In experiments on Si2N2O (Cmc21), a = 8.871, b = 5.491, c = 4.85 Å (diffraction, on the paper's own axes) and the density is 2.8 g/cm³ (theoretical (fully dense) density). DFT (r2SCAN) gives Si2N2O in Cmc21 a cell parameter a of 8.885 Å, a unit cell dimension b of 5.501 Å, a c of 4.856 Å, a ρ of 2.803 g/cm^3, a mean nearest-neighbor separation of 1.663 Å and a shortest Si nearest-neighbour distance of 1.625 Å.
DFT (r2SCAN) gives CdIr₂Sn₂ intermetallic in P-3m1, trigonal (+1% biaxial strain in the (0001) plane) a cell parameter a of 4.560 Å, a c of 5.439 Å, a ρ of 12.45 g/cm^3, a mean nearest-neighbor separation of 2.683 Å, a shortest Ir nearest-neighbour distance of 2.651 Å and a distance from Ir to its farthest first-shell neighbor of 2.808 Å.
hybrid DFT (HSE06) gives InGa₃P₃Sb in Pm, monoclinic a cell parameter a of 7.036 Å, a unit cell dimension b of 4.063 Å, a c of 7.056 Å, a ρ of 4.708 g/cm^3, a mean nearest-neighbor separation of 2.428 Å and a conventional-cell β of 109.6 degrees.
When unstrained NaTbO2 (α-LiFeO2 type, I41/amd) is measured, a = 4.631, c = 10.374 Å. DFT-PBEsol gives NaTbO2 in I41/amd (+0.5% biaxial strain in the (001) plane) a cell parameter a of 4.626 Å, a c of 10.21 Å, a ρ of 6.503 g/cm^3, a mean nearest-neighbor separation of 2.289 Å, a shortest Na nearest-neighbour distance of 2.330 Å and a distance from Na to its farthest first-shell neighbor of 2.330 Å.
rVV10 gives H₂SeCl in P1, triclinic (at 8 GPa) a cell parameter a of 3.517 Å, a unit cell dimension b of 5.492 Å, a c of 6.527 Å, a ρ of 3.498 g/cm^3, a mean nearest-neighbor separation of 1.424 Å and a shortest Cl nearest-neighbour distance of 1.356 Å.
Measurements on LiO (P63/mmc) find a density of 2.31 g/cm³. DFT (r2SCAN) gives the lithium oxide LiO in Immm, orthorhombic a cell parameter a of 3.049 Å, a unit cell dimension b of 4.146 Å, a c of 5.322 Å, a ρ of 2.264 g/cm^3, a mean nearest-neighbor separation of 1.756 Å and an average distance d_avg from Li to the 6 nearest atoms of 2.038 Å.
DFT (r2SCAN) gives the sodium lithium bismuth iodide NaLi₂BiI₆ in R3, rhombohedral (-1.5% biaxial strain in the (0001) plane) a cell parameter a of 7.574 Å, a c of 21.43 Å, a ρ of 4.715 g/cm^3, a mean nearest-neighbor separation of 2.998 Å, a shortest I nearest-neighbour distance of 2.965 Å and a distance from I to its farthest first-shell neighbor of 3.231 Å.
hybrid DFT (HSE06) gives CuAlCl4 in I-4 (remark: doubtful: two programs disagree under PBEsol) a cell parameter a of 5.737 Å.
DFT (r2SCAN) predicts that Na₂Mg₂PSb in P4mm, tetragonal has a cell parameter a of 4.465 Å, a c of 7.283 Å, a ρ of 2.828 g/cm^3 and a mean nearest-neighbor separation of 2.805 Å.
DFT (r2SCAN) predicts that Sr₂In₃Sn intermetallic in Cm, monoclinic has a cell parameter a of 12.06 Å, a unit cell dimension b of 4.903 Å, a c of 7.954 Å, a ρ of 5.839 g/cm^3, a mean nearest-neighbor separation of 3.141 Å and a conventional-cell β of 129.4 degrees.
DFT (r2SCAN) gives InAl₃PAs₃ in Pmm2, orthorhombic (at 8 GPa) a cell parameter a of 3.935 Å, a unit cell dimension b of 3.935 Å, a c of 11.12 Å, a ρ of 4.355 g/cm^3, a mean nearest-neighbor separation of 2.385 Å and a shortest As nearest-neighbour distance of 2.378 Å.
DFT (r2SCAN) predicts that Si2GeSn in Cm has a cell parameter a of 5.706 Å, a unit cell dimension b of 5.145 Å, a c of 5.990 Å, a ρ of 5.277 g/cm^3, a mean nearest-neighbor separation of 2.545 Å and a conventional-cell β of 117.7 degrees.
Experiment gives unstrained NiTiO3 (hexagonal, R-3) a density of 5 g/cm³ (298 K). Experiment gives unstrained NiTiO3 (ilmenite, R-3) a = 5.031, c = 13.788 Å (298 K). hybrid DFT (HSE06) predicts that ilmenite NiTiO3 in R-3 (-1% uniaxial strain along [0001]) (remark: not the ground state) has a cell parameter a of 5.034 Å, a c of 13.65 Å, a ρ of 5.141 g/cm^3, a mean nearest-neighbor separation of 1.896 Å, a shortest Ti nearest-neighbour distance of 1.858 Å and a distance from Ti to its farthest first-shell neighbor of 2.084 Å.
In experiments on Co2Si (α (orthorhombic), Pnma), the density is 7.42 g/cm³. DFT (r2SCAN) gives the cobalt silicide Co₂Si in P-62m, hexagonal a cell parameter a of 5.773 Å, a c of 3.447 Å, a ρ of 7.307 g/cm^3 and a mean nearest-neighbor separation of 2.259 Å.
Measurements on MgSiN2 (Pna21) find a = 5.282, b = 6.459, c = 4.986 Å (293 K, powder XRD, on the paper's own axes). Measurements on unstrained MgSiN2 (Pna21) find a density of 3.14 g/cm³ (ceramic, 300 K). DFT (r2SCAN) predicts that orthorhombic MgSiN2 in Pna21 (+0.8% biaxial strain in the (001) plane) has a cell parameter a of 5.314 Å, a unit cell dimension b of 6.505 Å, a c of 4.962 Å, a ρ of 3.114 g/cm^3, a mean nearest-neighbor separation of 1.828 Å and a shortest Si nearest-neighbour distance of 1.736 Å.
Measurements on AlN (2H, P63mc) at ambient pressure find a density of 3.26 g/cm³. DFT (r2SCAN) predicts that AlN in P42/mnm (at 6 GPa) has a cell parameter a of 5.223 Å, a c of 3.079 Å, a ρ of 3.241 g/cm^3, a mean nearest-neighbor separation of 1.845 Å, a shortest Al nearest-neighbour distance of 1.845 Å and a distance from Al to its farthest first-shell neighbor of 1.893 Å.
Measurements on GaS (P63/mmc) find a = 3.585, c = 15.5 Å (hP8) and a density of 3.86 g/cm³ (298 K). HSE06+D3 gives beta-GaS in P6₃/mmc, hexagonal a cell parameter a of 3.584 Å, a c of 15.80 Å, a ρ of 3.848 g/cm^3, a mean nearest-neighbor separation of 2.327 Å, a shortest S nearest-neighbour distance of 2.327 Å and a distance from S to its farthest first-shell neighbor of 2.327 Å.
DFT (r2SCAN) gives BaIn2Ga2 in I4/mmm (at 6 GPa) a cell parameter a of 4.624 Å, a c of 10.96 Å, a ρ of 7.174 g/cm^3, a mean nearest-neighbor separation of 2.785 Å, a shortest Ba nearest-neighbour distance of 3.492 Å and a distance from Ba to its farthest first-shell neighbor of 3.586 Å.
hybrid DFT (HSE06) gives MgCd3S4 in C2/m a cell parameter a of 12.65 Å, a unit cell dimension b of 3.813 Å, a c of 6.612 Å, a ρ of 5.177 g/cm^3, a mean nearest-neighbor separation of 2.669 Å and a conventional-cell β of 100.0 degrees.
DFT (r2SCAN) predicts that the cesium zinc bismuth fluoride CsZnBiF₆ in P312, trigonal has a cell parameter a of 5.851 Å, a c of 6.356 Å, a ρ of 4.593 g/cm^3, a mean nearest-neighbor separation of 2.180 Å, a shortest Zn nearest-neighbour distance of 2.045 Å and a distance from Zn to its farthest first-shell neighbor of 2.045 Å.
DFT (r2SCAN) predicts that Ta₂Si₃C₅ in P3m1, trigonal (-2.25% uniaxial strain along [0001]) has a cell parameter a of 3.200 Å, a c of 13.24 Å, a ρ of 7.161 g/cm^3, a mean nearest-neighbor separation of 1.924 Å, a shortest Si nearest-neighbour distance of 1.871 Å and a distance from Si to its farthest first-shell neighbor of 1.943 Å.
Measurements on YAl3 (P63/mmc) find a = 6.276, c = 4.582 Å (Ni3Sn type, single crystal, X-ray diffraction). Measurements on YAl3 (hexagonal, high-temperature) find a density of 3.6 g/cm³. DFT (r2SCAN) predicts that D019 YAl3 in P63/mmc has a cell parameter a of 6.300 Å, a c of 4.562 Å, a ρ of 3.597 g/cm^3 and a mean nearest-neighbor separation of 2.823 Å.
DFT (r2SCAN) predicts that RuCu₈ intermetallic in I4/mmm, tetragonal (at 6 GPa) has a cell parameter a of 7.574 Å, a c of 3.576 Å, a ρ of 9.867 g/cm^3, a mean nearest-neighbor separation of 2.491 Å, a shortest Ru nearest-neighbour distance of 2.544 Å and a distance from Ru to its farthest first-shell neighbor of 2.549 Å.
DFT (r2SCAN) predicts that Ca₆Se₃O₂ in C2/m, monoclinic (+0.5% biaxial strain in the (001) plane) has a cell parameter a of 6.628 Å, a unit cell dimension b of 11.88 Å, a c of 6.683 Å, a ρ of 3.362 g/cm^3, a mean nearest-neighbor separation of 2.598 Å and a shortest Se nearest-neighbour distance of 2.823 Å.
In experiments on NaHF2 (R-3m), a = 3.474, c = 13.75 Å (diffraction) and the density is 2.14 g/cm³. DFT (r2SCAN) gives NaHF₂ in R-3m, rhombohedral a cell parameter a of 3.426 Å, a c of 13.71 Å, a ρ of 2.216 g/cm^3, a mean nearest-neighbor separation of 1.423 Å and an average distance d_avg from Na to the 6 nearest atoms of 2.288 Å.
rVV10 predicts that SnSb₂Se₂Te₂ in R3m, rhombohedral has a cell parameter a of 4.304 Å, a c of 41.01 Å, a ρ of 5.873 g/cm^3 and a mean nearest-neighbor separation of 2.966 Å.
DFT (r2SCAN) predicts that the zirconium tantalum silicide ZrTaSi in I4/mmm, tetragonal has a cell parameter a of 3.844 Å, a c of 14.73 Å, a ρ of 9.159 g/cm^3, a mean nearest-neighbor separation of 2.751 Å, a shortest Si nearest-neighbour distance of 2.736 Å and a distance from Si to its farthest first-shell neighbor of 2.806 Å.
When PbSnS2 (teallite, Pnma) is measured, the density is 6.36 g/cm³ (measured specific gravity). r²SCAN+rVV10 gives the lead tin sulfide PbSnS₂ in P2₁/m, monoclinic a cell parameter a of 6.278 Å, a unit cell dimension b of 4.117 Å, a c of 8.324 Å, a ρ of 6.483 g/cm^3, a mean nearest-neighbor separation of 2.649 Å and a conventional-cell β of 111.8 degrees.
DFT (r2SCAN) gives ordered Mg₀.₅Zn₀.₅O in Cmmm, orthorhombic (-0.5% biaxial strain in the (001) plane) a cell parameter a of 7.728 Å, a unit cell dimension b of 7.741 Å, a c of 3.286 Å, a ρ of 4.112 g/cm^3, a mean nearest-neighbor separation of 1.945 Å and a shortest O nearest-neighbour distance of 1.934 Å.
rVV10 gives the tin zirconium fluoride Sn₂ZrF₈ in C2/m, monoclinic (-1.2% biaxial strain in the (001) plane) a cell parameter a of 10.25 Å, a unit cell dimension b of 7.609 Å, a c of 5.053 Å, a ρ of 4.255 g/cm^3, a mean nearest-neighbor separation of 2.096 Å and a shortest Sn nearest-neighbour distance of 2.206 Å.
DFT (r2SCAN) gives CaLaNi2Si4 in Amm2 a cell parameter a of 4.009 Å, a unit cell dimension b of 4.158 Å, a c of 16.69 Å, a ρ of 4.880 g/cm^3, a mean nearest-neighbor separation of 2.513 Å and a shortest Si nearest-neighbour distance of 2.288 Å.
DFT (r2SCAN) predicts that Ru5Ge2Si3 in P4/mmm has a cell parameter a of 2.947 Å, a c of 14.82 Å, a ρ of 9.476 g/cm^3 and a mean nearest-neighbor separation of 2.543 Å.